compound  space group  case  lab value  method  result
ordered In0.5Ga0.5As  Amm2  -  -  r²SCAN+rVV10  transverse speed of sound in a polycrystal 2.565 km/s; elastic Debye temperature 289.9 K
Ba3ZrHf2O9  P4/mmm  -  -  r2SCAN meta-GGA  density 7.623 g/cm³; mean distance to the nearest neighbour 2.256 Å; lattice constant a 4.177 Å; lattice constant c 12.54 Å; mean distance from the Hf site to its 5 nearest neighbours 2.084 Å
WRuAgAl  F-43m  -  -  PET-OMAD-S (machine-learned potential)  volume 15 Å³ per atom
W3MoS3Se5  P3m1  ε_biax = -3.6% in the (0001) plane  -  HSE06@PBE  calculated band gap 0.9 eV
ZrTa2NbN4  P3m1  -  -  GGA-PBE  lattice constant a 3.225 Å; lattice constant c 12.11 Å; density 9.164 g/cm³; mean distance to the nearest neighbour 2.013 Å
Fe3GaBi  R-3m  ε_biax = +1.6% in the (0001) plane  -  PET-OMat-S (machine-learned potential)  energy relative to the unstrained cell 4.368 meV/atom; mean in-plane stress, positive in tension 2.649 GPa
ScAlO3  R32  ε_biax = -2% in the (0001) plane  unstrained ScAlO3 (perovskite, Pnma): density = 4.28 g/cm³  GGA-PBE  lattice constant a 5.009 Å; lattice constant c 13.92 Å; density 3.950 g/cm³; mean distance to the nearest neighbour 1.955 Å; shortest distance from O to its first shell of neighbours 1.901 Å; longest distance from O to its first shell of neighbours 2.009 Å
VSnS4  P-3m1  -  -  PBE+D3(BJ)  lattice constant a 3.476 Å; lattice constant c 11.24 Å; density 4.204 g/cm³; mean distance to the nearest neighbour 2.471 Å
MgTiSe3  Cm  -  -  DFT-LDA  density of states within about 0.2 eV of the Fermi level 0.223 states/eV per atom
NaCl-type SnP  -  uniaxial [001] strain of -4.5%  -  r2SCAN meta-GGA  density of states within about 0.2 eV of the Fermi level 0.324 states/eV per atom; uniaxial stress, positive in tension -10.10 GPa
CuNi2AgAl4  P4/mmm  -  -  PET-OMat-S (machine-learned potential)  elastic constant C44 81.29 GPa
S  P3121  -  S (Fddd): volume = 25.78 Å³/atom (diffraction)  r²SCAN+D3(BJ)  volume 25 Å³ per atom
Sn3PtSe8  P-3m1  ε_biax = +1.6% in the (0001) plane  -  r²SCAN+rVV10  volume 25 Å³ per atom
ordered CdSe0.5Te0.5  R-3m  -  -  GGA-PBE  density of states within about 0.2 eV of the Fermi level 0.292 states/eV per atom; mean Fermi velocity 4.764 10⁵ m/s
fcc Ir  Fm-3m  -  -  GGA-PBEsol  density of states within about 0.2 eV of the Fermi level 0.897 states/eV per atom; mean Fermi velocity 8.003 10⁵ m/s
KInOSe  Pmm2  uniaxial [100] strain of +2.4%  -  DFT-LDA  volume 25 Å³ per atom